DFT results

| Compound | Space group | System | Method | Remark | Result | experiment |
|---|---|---|---|---|---|---|
| AlWN | P4/nmm, No. 129 | - | PBE | - | theoretical density 9.947 g/cc; mean nearest-neighbour distance 2.347 angstrom; a 2.832 angstrom; unit cell dimension c 9.362 angstrom; mean W-site bond distance (CN = 5) 2.162 angstrom | - |
| ReMoSe$_{4}$ | P$\bar{6}$m2, No. 187 | - | PBE+D3(BJ) | - | theoretical density 8.566 g/cc; mean nearest-neighbour distance 2.525 angstrom; a 3.257 angstrom; unit cell dimension c 12.62 angstrom; mean Se-site bond distance (CN = 3) 2.525 angstrom | - |
| NiMnPI | P3m1, No. 156 | - | PBE | - | theoretical density 6.114 g/cc; mean nearest-neighbour distance 2.473 angstrom; a 3.612 angstrom; unit cell dimension c 6.525 angstrom; mean Ni-site bond distance (CN = 4) 2.335 angstrom | - |
| Mo$_{2}$S$_{3}$Se | P$\bar{6}$m2, No. 187 | P-6m2 order with 20% unlike pairs | PBE+D3(BJ) | - | theoretical density 5.698 g/cc; mean nearest-neighbour distance 2.422 angstrom; a 3.179 angstrom; unit cell dimension c 24.45 angstrom | - |
| MoRuSi$_{4}$ | P4/mmm, No. 123 | - | PBEsol | - | theoretical density 5.771 g/cc; mean nearest-neighbour distance 2.474 angstrom; a 3.528 angstrom; unit cell dimension c 7.152 angstrom; mean Mo-site bond distance (CN = 8) 2.570 angstrom | - |
| LiFeCl4 | Cmmm | - | PBE | not the ground state | theoretical density 2.475 g/cc; mean nearest-neighbour distance 2.402 angstrom; a 8.049 angstrom; b-axis length 9.526 angstrom; unit cell dimension c 3.580 angstrom; mean Cl-site bond distance (CN = 3) 2.538 angstrom | - |
| W$_{4}$VGeSi$_{9}$ | I4mm, No. 107 | - | PBE | - | theoretical density 8.987 g/cc; mean nearest-neighbour distance 2.589 angstrom; a 3.224 angstrom; unit cell dimension c 39.52 angstrom; mean V-site bond distance (CN = 10) 2.586 angstrom | - |
| TiO$_{2}$-II | Pbcn, No. 60 | - | PBEsol | - | theoretical density 4.355 g/cc; mean nearest-neighbour distance 1.868 angstrom; a 4.539 angstrom; b-axis length 5.497 angstrom; unit cell dimension c 4.881 angstrom; mean Ti-site bond distance (CN = 7) 2.130 angstrom | density = 4.33 g/cm³ (columbite TiO2-II), a = 4.531, b = 5.501, c = 4.906 Å (powder, on the paper's own axes) |
| ScBN$_{2}$ | C2/m, No. 12 | - | PBE | - | theoretical density 3.668 g/cc; mean nearest-neighbour distance 1.746 angstrom; a 13.68 angstrom; b-axis length 2.775 angstrom; unit cell dimension c 6.003 angstrom; interaxial angle β in the conventional cell 92.82 degrees | - |
| Ti4ZnGaC2 | P-6m2 | - | PBE | - | theoretical density 5.249 g/cc; mean nearest-neighbour distance 2.300 angstrom; a 3.067 angstrom; unit cell dimension c 13.61 angstrom; mean Ga-site bond distance (CN = 6) 2.843 angstrom | - |
| SiC | Pmma, No. 51 | - | PBEsol | - | theoretical density 3.135 g/cc; mean nearest-neighbour distance 1.855 angstrom; a 2.787 angstrom; b-axis length 2.558 angstrom; unit cell dimension c 11.92 angstrom; mean C-site bond distance (CN = 4) 1.652 angstrom | SiC (moissanite (hexagonal), P63mc): density = 3.2 g/cm³ |
| CdMn4P4S | I4/mmm | - | PBEsol | - | theoretical density 4.826 g/cc; mean nearest-neighbour distance 2.310 angstrom; a 8.296 angstrom; unit cell dimension c 4.881 angstrom; mean Mn-site bond distance (CN = 5) 2.378 angstrom | - |
| BiAg$_{2}$ | P6/mmm, No. 191 | - | PBE | - | theoretical density 10.32 g/cc; mean nearest-neighbour distance 2.979 angstrom; a 4.940 angstrom; unit cell dimension c 3.232 angstrom; mean Ag-site bond distance (CN = 11) 3.154 angstrom | - |
| SnCsClI$_{2}$ | Pmmm, No. 47 | - | PBEsol | - | theoretical density 4.421 g/cc; mean nearest-neighbour distance 3.160 angstrom; a 4.514 angstrom; b-axis length 5.433 angstrom; unit cell dimension c 8.283 angstrom; mean Sn-site bond distance (CN = 2) 2.717 angstrom | - |
| TaSc | P$\bar{3}$m1, No. 164 | - | r²SCAN | - | theoretical density 9.097 g/cc; mean nearest-neighbour distance 3.013 angstrom; a 3.054 angstrom; unit cell dimension c 10.21 angstrom; mean Sc-site bond distance (CN = 12) 3.118 angstrom | - |
| InScN$_{2}$ | P4/mmm, No. 123 | - | r²SCAN | - | theoretical density 6.431 g/cc; mean nearest-neighbour distance 2.290 angstrom | - |